Task: estimate the optB88-vdW result for Al2AsN (space group Cm) (-0.5% biaxial strain in the (010) plane).
Answer: calculated VBM–CBM gap 0.0 eV

Q: What does DFT-LDA give for monoclinic H₄SnN₂F₂ (space group C2/m)?
A: The calculated VBM–CBM gap is 3.1 eV.

Q: What does LDA+SOC give for trigonal MgCdS₂ (space group P3m1)?
A: The calculated VBM–CBM gap is 1.6 eV.

Task: estimate the HSE06@PBE result for orthorhombic K₂TaNbO₆ (space group Amm2).
Answer: calculated VBM–CBM gap 3.7 eV
In the lab, KTa0.5Nb0.5O3 (alloy) shows a band gap of 3.6 eV.

Q: What does GW (G₀W₀@PBE) give for cubic HfO₂?
A: The calculated VBM–CBM gap is 5.4 eV.
In the lab, HfO2 (P21/c) shows a band gap of 5.9 eV.

Task: estimate the DFT (PBEsol) result for Sc3Al2N5 (space group C2/m) (+3% biaxial strain in the (100) plane).
Answer: calculated VBM–CBM gap 0.4 eV

Task: estimate the PBE+D3(BJ) result for tetragonal SnO₂ (space group I4/m) (+1.6% uniaxial strain along [001]).
Answer: calculated VBM–CBM gap 1.6 eV
Experimentally, SnO2 (P42/mnm) has a band gap of 3.5 eV (n-type electrode).

Task: estimate the HSEsol result for rutile CrO₂ (started as rutile).
Answer: calculated VBM–CBM gap 0.0 eV